Computed values

At the rVV10 level, Ti3Te2 (I4/mmm) shows a volume of 22.6 Å^3/atom.
At the rVV10 level, TiGeTe<sub>6</sub> (C2/m) shows a volume of 30.8 Å^3/atom.
According to MACE-MPA-0 (machine-learned potential), Ir<sub>3</sub>Cr (P6<sub>3</sub>/mmc) has a volume of 13.8 Å^3/atom.
Experimentally, WO3 (P21/c) has a volume of 13.24 Å³/atom (diffraction). According to r²SCAN+rVV10, tungsten(VI) oxide (P2<sub>1</sub>/m) has a volume of 12.2 Å^3/atom.